DFT results

crystal  space group  case  measured  method  result
ordered Ga₀.₂₅Al₀.₇₅P₀.₂₅As₀.₇₅  Amm2  +3% biaxial strain parallel to (001), zero out-of-plane strain  -  HLE17  computed smallest direct gap 1.289 eV
RbZnInBr6  P312  -  -  HSE06  computed smallest direct gap 3.962 eV; hole mass (harmonic mean over directions) 1.416 m_e; shear modulus (Hill average) 5.98 GPa; Young's modulus (Hill average) 15.78 GPa; elastic constant C11 32.71 GPa; elastic constant C12 15.54 GPa
LiInSSe  I2₁2₁2₁  uniaxial strain ∥ [100]: -1.5%  -  HSE06  computed smallest direct gap 2.873 eV
HfZr2C3  P3m1  -0.8% biaxial strain in the (0001) plane  -  PBEsol  computed smallest direct gap 0.396 eV
LiYS₂  I4₁/amd  (001)-plane biaxial strain: +1.6%  -  HSE06  computed smallest direct gap 2.944 eV
LiBeAs  P63/mmc  -  -  HSE06  computed smallest direct gap 2.514 eV
InSbS₃  Cmc2₁  -  -  r2SCAN+D3(BJ)-ATM  computed smallest direct gap 1.419 eV
LaBi4AgS8  R3m  -  -  HSE06  computed smallest direct gap 2.264 eV
Ga4AlP4As  Imm2  -  -  r2SCAN  computed smallest direct gap 1.748 eV
digallium triselenide (Ga₂Se₃)  Pnma  in the Sb₂Se₃ lattice  unstrained Ga2Se3 (α, sphalerite, F-43m): smallest direct gap = 2.1 eV  PBE0  computed smallest direct gap 2.162 eV
CaV2O6  C2/m  -1% uniaxial strain along [001]  -  HSE06  computed smallest direct gap 4.519 eV
CsK₃AuCl₃  Pm3̄m  (111)-plane biaxial strain: +1.5%  -  PBEsol  computed smallest direct gap 3.934 eV
MgSnO3  P21/m  -  -  DD-RSH-CAM  computed smallest direct gap 5.213 eV
Cs₂Na₂HgAs₂  R3̄m  -  -  HSE06  computed smallest direct gap 1.286 eV
ordered YSc₀.₅In₀.₅N₂  P4mm  (001)-plane biaxial strain: -1%  -  SCAN0  computed smallest direct gap 2.446 eV
CsAcSe₂  P6₃/mmc  (112̄0)-plane biaxial strain: -0.8%  -  HSE06  computed smallest direct gap 3.475 eV
cesium lead tribromide (CsPbBr₃)  R3̄c  (0001)-plane biaxial strain: -1.5%  -  rSCAN  computed smallest direct gap 2.279 eV
ordered Mg₀.₈Hg₀.₂O  I4/m  -  -  HSE06  computed smallest direct gap 3.639 eV; shear modulus (Hill average) 84.65 GPa; Young's modulus (Hill average) 215.0 GPa; elastic constant C11 237.3 GPa; elastic constant C12 94.94 GPa; elastic constant C13 122.3 GPa
AgAlSiSe4  I-4  +2% uniaxial strain along [001], other dimensions held  -  HISS  computed smallest direct gap 3.634 eV
ordered Mg₀.₅Zn₀.₅O  P4̄m2  uniaxial strain ∥ [001]: +2%  Mg0.5Zn0.5O (alloy, P63mc): band gap = 4.5 eV (film)  HSE06  computed smallest direct gap 3.650 eV
ordered LiInS₀.₅Te₁.₅  C2  -  -  r2SCAN  computed smallest direct gap 1.873 eV
Zn2PN3  Cmc21  -1% uniaxial strain along [100]  -  DD-RSH-CAM  computed smallest direct gap 5.803 eV
ordered Sr₀.₅Ca₀.₅O  R3̄m  -  -  SCAN0  computed smallest direct gap 6.222 eV
AgAuAl₂O₄  P6̄m2  ε = +3% along [0001], all other strain components zero  -  LDA  computed smallest direct gap 1.760 eV